First-principles data

r2SCAN run on tetragonal strontium bismuth selenide (Sr4Bi2Se) (space group I4/mmm, tetragonal) (remark: without LO-TO splitting) finished: highest zone-center phonon frequency = 260 cm⁻¹
SevenNet-l3i5+D3(BJ) (machine-learned potential) run on rhombohedral Ga6InAs3Sb4 (space group R3m, rhombohedral) finished: volume = 26.6 Å³ per atom
HSE06 run on monoclinic barium indium telluride (Ba2InTe4) (space group P21/m, monoclinic), (001) in-plane biaxial strain of +3% finished: calculated band gap = 0.00 eV
PBEsol run on tetragonal SnPd2Cu intermetallic (space group P4/mmm, tetragonal) finished: elastic Debye temperature = 301.4 K
r2SCAN run on monoclinic CdMg2CaTe3Se (space group C2/m, monoclinic) finished: volume = 27.2 Å³ per atom
SevenNet-l3i5 (machine-learned potential) run on hexagonal SnZr4C2Se (space group P-6m2, hexagonal), (0001) in-plane biaxial strain of -0.75% finished: volume = 17.3 Å³ per atom
LDA run on CdInGaGeN4 (space group I-4), -3% uniaxial strain along [100], other dimensions held finished: calculated smallest direct gap = 0.829 eV
PBEsol run on orthorhombic Ga5N3O3 (space group Pmm2, orthorhombic) finished: formation energy = -1.16 eV per atom
PBEsol run on trigonal BeCd7S6Se2 (space group P3m1, trigonal), (11-20) in-plane biaxial strain of +1% finished: hole mass (harmonic mean over directions) = 0.383 m_e, energy relative to the unstrained cell = 1.181 meV/atom, mean in-plane stress, positive in tension = 0.881 GPa
SevenNet-0+D3(BJ) (machine-learned potential) run on trigonal La2Cs2TeSe3 (space group P3m1, trigonal), (11-20) in-plane biaxial strain of +2% finished: volume = 37.9 Å³ per atom
LDA run on monoclinic barium cadmium germanide (Ba3Cd4Ge2) (space group C2/m, monoclinic), keeping the Ba3Zn4Ge2 lattice finished: density of states within about 0.2 eV of the Fermi level = 0.574 states/eV per atom
PBEsol run on orthorhombic nickel silicide (Ni5Si) (space group Cmmm, orthorhombic), (001) in-plane biaxial strain of +0.8% finished: longest distance from Si to its first shell of neighbours = 2.466 Å, strain normal to the (001) plane = -1.040 %
HSE06 run on orthorhombic antiperovskite Ca3SiO (space group Pnma, orthorhombic), ε_[100] = -1.5%, uniaxial finished: calculated smallest direct gap = 0.610 eV, energy relative to the unstrained cell = 1.965 meV/atom, uniaxial stress, positive in tension = -1.950 GPa [experiment: unstrained Ca3SiO (Pnma): band gap 0.87 eV (powder, diffuse reflectance)]
r2SCAN run on cubic magnesium zirconium phosphide (MgZr3P) (space group Pm-3m, cubic) finished: calculated band gap = 0.00 eV
r2SCAN run on V3NiCo4Si4 (space group Pm) (remark: doubtful) finished: mean distance from the Ni site to its 11 nearest neighbours = 2.610 Å
HSE06 run on Li2Al (space group Cmcm), on the lattice of Ti2Al (remark: doubtful: a control may not isolate what it is meant to, or may not be quite as described) finished: density of states within about 0.2 eV of the Fermi level = 0.279 states/eV per atom
MACE-MPA-0 (machine-learned potential) run on tetragonal Mn3CoSn4 intermetallic (space group P4/mmm, tetragonal) (remark: doubtful: it relaxed to a cell whose proportions differ from the given one's by over 8%) finished: volume = 18.1 Å³ per atom
r2SCAN run on orthorhombic RbCN (space group Pmmn, orthorhombic) finished: transverse speed of sound in a polycrystal = 1.388 km/s, elastic Debye temperature = 156.6 K
r2SCAN run on Na4Y2ScInTe8 (space group C2/m) finished: mean distance from the Te site to its 6 nearest neighbours = 3.140 Å
HSE06 run on tetragonal CdMoIr2 intermetallic (space group P4/mmm, tetragonal) finished: volume = 15.5 Å³ per atom
BLYP run on orthorhombic indium sulfide (InS) (space group Pnnm, orthorhombic), +1.5% [010]/[001] shear strain finished: calculated smallest direct gap = 1.723 eV [experiment: unstrained InS (orthorhombic, Pnnm): smallest direct gap 2.58 eV (single crystal, 10 K, optical absorption)]
HSE12s run on MgPt4PdSb (space group P4/mmm) finished: density of states within about 0.2 eV of the Fermi level = 0.252 states/eV per atom
DD-RSH-CAM run on monoclinic C8H8N4O2 (space group P21/c, monoclinic), at p = 0.5 GPa finished: calculated band gap = 7.39 eV
HSE06 run on orthorhombic La2AuCu intermetallic (space group Pmc21, orthorhombic) finished: density of states within about 0.2 eV of the Fermi level = 0.434 states/eV per atom